Simulation summary

Formula	Space group	System	Method	Bulk modulus [GPa]	expt.
H6 K1 Na1 Rb1 Rh1	P3m1, no. 156	-	BLYP	12	-
Co1 Cu2 Ni1	I-4m2, no. 119	-	DFT-PBEsol	198	-
Ag1 In1 Sn1	Ima2, no. 46	-	PET-OMat-S (machine-learned potential)	50	-
As2 O8 Sr1 Zr1	C2/m, no. 12	-	DFT-PBEsol	53	-
Ag3 Au3 Pt2	Fmmm, no. 69	-	hybrid DFT (HSE06)	148	-
Al3 Cu1 Si2 Y3	P-62m, no. 189	-	DFT-PBEsol	94	-
Ag2 Au1 Sr1	R3m, no. 160	-	DFT-PBEsol	51	-
VCr7	Pm-3	-	DFT-PBEsol	264	-
Bi1 Cs2 F5 O1	I4mm, no. 107	-	DFT-PBEsol	11	-
SnZrICl5	P1	-	DFT (r2SCAN)	11	-
Be1 Cd1 Se1 Te3 Zn2	Pm, no. 6	-	DFT-PBEsol	53	-
Y3ScC2Te2	P3m1	-	DFT-PBEsol	97	-
Mg5 Se2 Te3	I-4m2, no. 119	-	MACE-MPA-0 (machine-learned potential)	41	-
C1 O8 Si3	C2, no. 5	-	DFT (r2SCAN)	38	-
Mg2 Y3 Zn1	P-3m1, no. 164	-	DFT-PBEsol	49	-
BaLuPd2Ga2	P-3m1	-	DFT-PBEsol	66	-
Ba1 Mg4 Sr3	Im-3m, no. 229	-	HSEsol	20	-
Ge2 Mg1 Pd1 Sr1	I-4m2, no. 119	-	DFT-PBEsol	73	-
As1 Pd1 Y1	F-43m, no. 216	-	PET-OMAD-S+D3(BJ) (machine-learned potential)	120	-
Mo1 S2 Se2 Ti1	P-6m2, no. 187	-	DFT (LDA)	59	-
Nb2Ni	I4/mcm	-	PET-OMat-S (machine-learned potential)	186	-
O4 Rh1 W1	Cmmm, no. 65	-	DFT-PBEsol	263	-
In2 Ni3 Pd3 Sn4	Imm2, no. 44	-	PET-OMat-S (machine-learned potential)	107	-
Co1 Fe1 Nb1 Si1	F-43m, no. 216	-	DFT-PBEsol	242	-
calcite-type MgCO3	-	at 5 GPa	DFT-PBEsol	137	MgCO3 (calcite-type rhombohedral, R-3c) at ambient pressure: bulk modulus 108 GPa (300 K, powder XRD in diamond-anvil cell)
Nb8Cu3Ag	I4mm	-	DFT-PBEsol	178	-
VWGe2Si2	C2/m	-	PET-MAD-S 1.6 (machine-learned potential)	173	-
CrZnAl2	I-4m2	-	DFT-PBEsol	138	-
Cs4Cu2AuAg	Pmm2	-	MACE-MPA-0 (machine-learned potential)	11	-
F6 Sr1 V1	R-3m, no. 166	-	DFT-PBEsol	64	-
Al1 Cu1 Ni1 Ta1	F-43m, no. 216	-	MACE-MPA-0 (machine-learned potential)	199	-
Ag2 Cd1 Te4 Zr1	I-42m, no. 121	-	DFT-PBEsol	46	-